At the DFT (PBEsol) level, ordered Ga0.4Al0.6P in Imm2 shows a lattice parameter along the a axis of 3.861 angstrom, a unit-cell edge length b of 19.29 angstrom and a lattice parameter c of 5.452 angstrom.
At the DFT (PBEsol) level, the (10-10) surface of NbSiC2 in P63mc (8.3 Å film) shows a specific surface energy of 1.72 J/m^2.
According to r2SCAN meta-GGA, diamond-cubic Ge in Fd-3m has an average volume per atom of 22.9 A^3/atom. In the lab, Ge (Fd-3m) shows a volume of 22.63 Å³/atom (diffraction).
At the r2SCAN meta-GGA level, a N-on-O substitution (next to 1 Mg and 4 Zn) in Mg2O3Zn in P-3m1 (16.7% N substitution) shows a net spin magnetic moment per cell of 0.938 μ_B and a largest single-site spin moment (m_max) of 0.521 μ_B.
At the DFT (PBE) level, a neutral missing N atom (site 3 of 3) in ordered Ta0.4Nb0.6N in P-6m2 (40 atoms per supercell) shows an electronic density of states near the Fermi level (within about 0.4 eV) of 0.218 states/eV per atom.
At the PET-MAD-S 1.6 (machine-learned potential) level, MgGeN2 in P3m1 shows a B0 of 137 GPa.
At the SevenNet-l3i5 (machine-learned potential) level, LaPt5 in P6/mmm shows a heat of formation of -0.78 eV atom⁻¹.
According to DFT (PBEsol), a neutral H interstitial defect in ferroelectric LiO3Ta (40 atoms per supercell) has a computed maximum gap around the Fermi energy of 3.435 eV and a computed occupied-unoccupied gap of 0.000 eV. When undoped LiO3Ta (R3c) is measured, the band gap is 4.7 eV.
At the DFT (PBEsol) level, CsCl-type RhY(110) surface (14.4 Å thick) shows a mean nearest-neighbour (NN) spacing of 2.865 angstrom, a height difference between the highest and lowest nuclei in the film of 12.12 angstrom and a shortest interatomic contact of 2.753 angstrom.
According to DFT-LDA, CuAu-ordered In0.5Ga0.5Sb has a largest normal-mode wavenumber at the simulation cell's Brillouin-zone center of 203.6 cm-1 and an alloy formation enthalpy from the F-43m parent compounds InSb and GaSb of 16.28 meV atom⁻¹.
At the r2SCAN meta-GGA level, L12 Au3Pt shows an electronic density of states near the Fermi level (within about 0.4 eV) of 0.410 states/eV per atom and a mixing enthalpy (reference states: Pt and Au, both in space group Fm-3m) of 30.37 meV atom⁻¹.
At the DFT-LDA level, the (110) surface of WCoCuAl in P4mm (7.9 Å film) shows a magnetic moment per atom of 0.08 μ_B/atom.